First-principles data

BLYP gives FeSi-type RuGe (P = 8 GPa) (remark: doubtful: the gap is so narrow that the bands may be crossed or inverted) a computed minimum direct band gap of 0.190 eV. Measurements on RuGe (B20 cubic, P213) at ambient pressure find a band gap of 0.15 eV (ceramic, electrical resistivity). PBE+rVV10L gives PbSi5N8 in F-43m, No. 216 a computed minimum direct band gap of 2.295 eV. PBE predicts that ordered Sc0.25In0.25Al0.5N in P3m1, No. 156 (-1.5% (11-20) biaxial strain) has a computed minimum direct band gap of 1.640 eV. HSE06@PBE gives cuprite-type Ag2O in Pn-3m a computed minimum direct band gap of 1.206 eV. Measurements on it find a band gap of 1.35 eV (approximate). r2SCAN+rVV10 gives Cd2HgTe3 in C222, No. 21 (+3% (001) biaxial strain) a computed minimum direct band gap of 0.240 eV. rVV10 predicts that ordered Hf0.5Zr0.5O2 in I4_1/a, No. 88 has a computed minimum direct band gap of 4.388 eV. HSE06+D3(BJ) predicts that β-silicon nitride in P6_3/m, No. 176 has a computed minimum direct band gap of 5.913 eV. In experiments on Si3N4 (cubic spinel, Fd-3m), the band gap is 4.8 eV (powder, soft X-ray absorption and emission spectroscopy). r2SCAN gives ordered In0.6Al0.4As in Cm, No. 8 (under biaxial strain of +1.5% in the (001) plane, other dimensions fixed) a computed minimum direct band gap of 0.774 eV. HSE06+D3(BJ) predicts that Si2As3PO14 in P1 has a computed minimum direct band gap of 4.671 eV. HSE06 predicts that cubic antiperovskite Na3OCl (under biaxial strain of +2% in the (001) plane, other dimensions fixed) has a computed minimum direct band gap of 3.615 eV. HSE06@PBE predicts that SnC2O6 in C222, No. 21 has a computed minimum direct band gap of 4.015 eV. PBE+D4 gives zabuyelite (lithium carbonate) (-0.75% (100) biaxial strain) a computed minimum direct band gap of 5.100 eV. As measured, unstrained Li2CO3 (C2/c) has an optical gap of 7.5 eV (roughly, between 7.1 and 7.6 eV by the onset's assumed shape, at 295 K, by reflection electron energy loss spectroscopy).